Simulation summary

La2SiO5 (lanthanum monosilicate) (space group P21/c, no. 14) | DD-r2SCANH with spin-orbit coupling | calculated energy gap: 7.45 eV [observed: optical gap = 4.94 eV (undoped, indirect-allowed Tauc plot, diffuse reflectance)]
K2Y4Cu4Se9 (space group C2/m, no. 12) | DD-r2SCANH with spin-orbit coupling | calculated energy gap: 1.74 eV
La6BO6N3 (space group Cmcm, no. 63) | HSE | calculated energy gap: 2.02 eV
Ga2GeTe4 (space group I-4, no. 82), start: r²SCAN | GW (G₀W₀@r2SCAN) | calculated energy gap: 0.74 eV
Ho4Te3S4 (space group C2/m) | r2SCAN+rVV10 (remark: 4f levels left out) | calculated energy gap: 1.63 eV
CoTe7S7O29(SO3) (space group P1, no. 1) | HSE | calculated energy gap: 1.80 eV
NbRu6Ga5 (space group Cmmm, no. 65) | r²SCAN | calculated energy gap: 0.00 eV
Ba7SrTi8O24 (space group I4mm, no. 107) | HSE | calculated energy gap: 3.32 eV
Mo8BC7 (space group Fm-3m, no. 225), spin polarization neglected | r²SCAN | calculated energy gap: 0.00 eV
V16PSe15 (space group Cm, no. 8) | r²SCAN | calculated energy gap: 0.00 eV
Hf5Ge3 (space group P63/mcm, no. 193) | r²SCAN | calculated energy gap: 0.00 eV [observed: band gap = 0 eV (metallic, no gap)]
Ag3Cu3P2S8 (space group P1) | an optimally tuned hybrid with spin-orbit coupling | calculated energy gap: 2.62 eV [observed: Ag1.5Cu1.5PS4 (alloy, Pmn21): band gap = 2.37 eV (diffuse reflectance)]
double perovskite barium manganese tungstate | HSE | calculated energy gap: 3.33 eV
luzonite Cu3AsS4 | r²SCAN | calculated energy gap: 0.00 eV [observed: band gap = 1.2 eV]
In2GeSe4 (space group C2/m, no. 12) | r²SCAN | calculated energy gap: 0.31 eV
Pt15HfSe16 (space group Fmm2, no. 42) | HSE | calculated energy gap: 0.00 eV
Ga2GeTe (space group I-42d) | HSE | calculated energy gap: 1.13 eV
PtIn7As8S32 (space group C2, no. 5) | r2SCAN+rVV10 | calculated energy gap: 0.60 eV
Ta3SeI7 (space group P63mc, no. 186) | HSE06+D3 | calculated energy gap: 1.23 eV
ZrSn4O10 (space group P-1, no. 2) | HSE | calculated energy gap: 3.60 eV
RbC4O3N2H4I (space group P21/c, no. 14) | HSE | calculated energy gap: 3.99 eV
Fe19Si12O48 (space group P-1, no. 2) | HSE | calculated energy gap: 0.63 eV
Be8Al8VSi7N24 (space group P1, no. 1) | HSE | calculated energy gap: 2.94 eV
La7Cu16FeO32 (space group C2, no. 5) | HSE | calculated energy gap: 1.71 eV
CuPt15Se16 (space group Fmmm, no. 69) | HSE | calculated energy gap: 0.74 eV
Y4Te5S (space group C2/m, no. 12) | r2SCAN+rVV10 | calculated energy gap: 0.00 eV
Rb2LiYF6 (space group Fm-3m, no. 225) | HSE | calculated energy gap: 9.35 eV
Sn4SCl6 (space group Cm) | HSE | calculated energy gap: 2.74 eV
Ba15CaCu8O24 (space group C2, no. 5) | HSE | calculated energy gap: 2.59 eV
GaN (gallium mononitride) | evGW0 | calculated energy gap: 3.69 eV [observed: band gap = 3.44 eV (direct)]
Mg32Nb15AsO72 (space group P3) | r²SCAN | calculated energy gap: 4.16 eV
YMoN3 (space group C2/c) | HSE | calculated energy gap: 3.01 eV